Calculated properties

formula & space group & system & functional & bulk elastic modulus [GPa] & measured \\
\hline
zinc-blende CuI & - & - & GFN1-xTB (tight binding) & 53 & bulk modulus = 36.6 GPa (powder, high-pressure neutron diffraction) \\
BeZn5S5Te & P3m1 & - & MACE-MPA-0 (machine-learned potential) & 67 & - \\
Ti₃Cu₂Al₂ & I4mm & - & MACE-MPA-0 (machine-learned potential) & 130 & - \\
TiSiC2 & P63mc & - & DFT (PBE) & 178 & - \\
rock-salt InN & Fm-3m & - & DFT (PBE) & 160 & bulk modulus = 170 GPa \\
SnNbGe2 & P-4m2 & - & RPBE & 51 & - \\
ordered Ba₀.₅Sr₀.₅Hf₀.₅Ti₀.₅O₃ & F4̄3m & - & DFT (PBEsol) & 178 & - \\
In₂GaAl₃As₆ & P3m1 & - & DFT (PBE) & 59 & - \\
CdZnSSe & R3m & - & DFT-LDA & 69 & - \\
antiperovskite Ca3PbO & Pm-3m & - & vdW-DF-cx & 58 & - \\
PbHfO₃ & Pm3̄m & at the lattice parameters of PbTiO₃ & PBE+U & 289 & unstrained PbHfO3 (orthorhombic perovskite, Pbam): bulk modulus = 142 GPa \\
VGeGa & Fdd2 & - & SevenNet-l3i5 (machine-learned potential) & 152 & - \\
ZrSi₃C₂Ge₂ & Pm & - & SevenNet-l3i5 (machine-learned potential) & 116 & - \\
BAlN₂ & P4̄m2 & - & PET-MAD-S 1.6 (machine-learned potential) & 270 & - \\
γ-CuBr & F-43m & - & DFT (PBE) & 43 & bulk modulus = 36.6 GPa (powder, high-pressure neutron diffraction) \\
CuAl3 & C2/m & - & PET-OMAD-S (machine-learned potential) & 91 & - \\
ordered Ge₀.₁₂₅Si₀.₈₇₅C & R3m & - & PET-OMAD-S (machine-learned potential) & 209 & - \\
AlMoCo₄ & F4̄3m & - & PET-OMat-S (machine-learned potential) & 207 & - \\
Sr₃Ru₂S₇ & C2/m & - & PET-OMat-S (machine-learned potential) & 62 & - \\
TaRuCoAl & P4mm & - & DFT (PBEsol) & 225 & - \\
NbTi₃C₄ & R3̄m & - & GFN1-xTB (tight binding) & 265 & - \\
Zr₃Co₃Ge₂Si & P6̄ & - & PET-OMat-S (machine-learned potential) & 156 & - \\
Y₂O₃ & Pbcn & - & r²SCAN+rVV10 & 161 & Y2O3 (Ia-3): bulk modulus = 143 GPa \\
NbWMo₂Ge₈ & Pmmm & - & MACE-MPA-0 (machine-learned potential) & 148 & - \\